LaRhSb in Pnma
functional: r2SCAN meta-GGA
magnetic moment: 0.0 Bohr magnetons per atom

BaPPt in P2$_{1}$3, face: (1 1 0)
functional: r²SCAN, with faces that a learned potential relaxed and DFT didn't
nanoparticle formation energy ΔE$_{f}$ at a size of 5 nm, using slab models relaxed only with a machine-learned interatomic potential: -1.081 eV per atom

SnS with 10% SnSe, doped with 10^18.55 cm⁻³ Na, grown at 400 °C with anion share 0.85
functional: HSE (33% exact exchange) defect energies in mass action
log10 p (cm^-3): 18.70
log10(compensating charge concentration [cm^-3]): 12.91
decimal logarithm of the solubility in atoms per cubic centimetre: 19.47
μ − μ$_{sat}$: -0.232 eV

TiTe3 in P21/m
functional: rev-vdW-DF2
magnetic moment: 0.0 Bohr magnetons per atom

KCuZnS2 in I-4m2
functional: r2SCAN meta-GGA
atomic volume: 20 Å³ per atom

GaI$_{2}$Li in P2$_{1}$/m
functional: r²SCAN+rVV10
ΔH$_{f}$: -0.8 eV per atom

Mg$_{2}$Sc in P4/nmm
functional: r2SCAN meta-GGA
calculated density: 2.22 g cm⁻³
ΔE vs. competing phases: 7 meV/atom
E$_{coh}$ per atom: 2.51 eV per atom
total density of states (TDOS) at E$_{F}$: 0.53 per eV per atom

Al$_{2}$Si$_{2}$Y in P$\bar{3}$m1
functional: r2SCAN meta-GGA
calculated density: 3.31 g cm⁻³
ΔE vs. competing phases: -14 meV/atom
E$_{coh}$ per atom: 4.55 eV per atom
total density of states (TDOS) at E$_{F}$: 0.31 per eV per atom

wulfenite (MoO$_{4}$Pb) in I4$_{1}$/a
functional: r2SCAN meta-GGA
ΔH$_{f}$: -2.0 eV per atom
lab value: formation enthalpy = -1051.9 kJ/mol (wulfenite, 298.15 K)

CmS in Fm-3m
functional: r2SCAN meta-GGA
ΔH$_{f}$: -2.1 eV per atom

AcTe in Fm$\bar{3}$m
functional: r²SCAN+rVV10
calculated density: 7.94 g cm⁻³
ΔE vs. competing phases: -109 meV/atom
E$_{coh}$ per atom: 4.94 eV per atom
total density of states (TDOS) at E$_{F}$: 0.62 per eV per atom

SSn in P2$_{1}$3, H in an interstitial position ($\mathrm{H_{i}}$)
functional: r²SCAN, against HSE06's band edges
donor energy level below the bottom of the conduction band: 0.98 eV
interstitial hydrogen acceptor energy E$_{A}$ − E$_{V}$: 1.25 eV
energy separation between the deepest defect level and the nearest band edge: 0.98 eV

AlAuBa$_{2}$ in P2$_{1}$/m, (101) facet
functional: r2SCAN meta-GGA
γ$_{surf}$: 0.5 J/m^2

Cl$_{2}$O$_{2}$W in Cc
functional: HSE06 hybrid DFT
calculated VBM–CBM gap: 3.2 eV
lab value: band gap = 2.8 eV (UV-vis diffuse reflectance)

Ge: germanium with 1 B, 1 C and 1 H added, and 2 Ge removed, structure 943d7b
functional: PBEsol
energy referenced to the starting point: 0.55 eV

cubic RbCdF3 in Pm-3m
functional: r2SCAN meta-GGA
atomic volume: 17 Å³ per atom